Simulation summary

A 2D sheet of ordered MoVSe1.5Te2.5 in Pm, #6 (2L) was studied in PBE+D3(BJ), where its calculated band gap equals 0.00 eV.
Within DFT (LDA), a neutral N vacancy defect (Vac_{N}) (next to 1 Al and 3 Ga) in AlGaNP in P3m1, #156 (36 atoms per supercell) (remark: doubtful) is found to have a total spin moment per cell of 0.376 μB and a maximum local spin moment of 0.075 μB.
In6Te2Se3S in Cm, #8 was studied in revPBE+D3(BJ) (remark: doubtful: it includes the strain energy of another functional's geometry), where its formation enthalpy equals -0.45 eV atom⁻¹.
A neutral N vacancy defect (Vac_{N}) (site 2 of 6) in Ga2InSc3N6 in Cm, #8 (24-atom supercell, referenced to the pure elements) was studied in PET-OMAD-S (machine-learned potential), where its formation energy E_f equals 1.76 eV.
Al2CaSi2 in P-3m1, #164 was studied in DFT-PBE, where its calculated band gap equals 0.00 eV. When Al2CaSi2 (P-3m1) is measured, the band gap is 0 eV (Al2CaSi2 type, a metal, no gap).
Within DFT-r2SCAN, gamma-CuTi is found to have a cell volume per atom of 14.2 Å³/atom. Experimentally, it has a volume of 14.22 Å³/atom (diffraction).
Within DFT-PBEsol, the (100) surface of Al3As2Bi in I-4m2 (8.3 Å film) is found to have an ionization potential of 4.59 eV.
Fe2SnSi in P-6m2 was studied in WC, where its magnetization M equals 0.54 μB per atom.